{"formula": "Ni4AgAuSn2", "sg": "P4/mmm", "xc": "DFT-PBE", "calculated band gap [eV]": 0.00}
{"formula": "ordered Mg0.5Zn0.5O", "sg": "Pmma", "case": "-1% equibiaxial strain in (100)", "xc": "HSE06@PBE", "calculated lowest direct band-gap energy E_dir [eV]": 4.059, "expt.": "Mg0.5Zn0.5O (alloy, P63mc): band gap = 4.5 eV (film)"}
{"formula": "InBi", "sg": "P63/mmc", "xc": "DFT-PBE", "heat of formation [eV/atom]": 0.08}
{"formula": "rock salt SnP", "xc": "PET-OMat-S (machine-learned potential)", "cell volume per atom [A^3/atom]": 21.9}
{"formula": "Mo2SeS3", "case": "sheet", "xc": "HSE06@PBE", "calculated band gap [eV]": 2.30}
{"formula": "CsMnAs2Te7", "sg": "C2", "xc": "vdW-DF-C09", "magnetic moment [μB per atom]": 0.25}
{"formula": "Cu3In2ScO6", "sg": "C2/m", "xc": "DFT-PBEsol", "cell volume per atom [A^3/atom]": 13.2}
{"formula": "W2SeTe3", "sg": "P3m1", "xc": "LDA (VWN)", "calculated lowest direct band-gap energy E_dir [eV]": 0.953}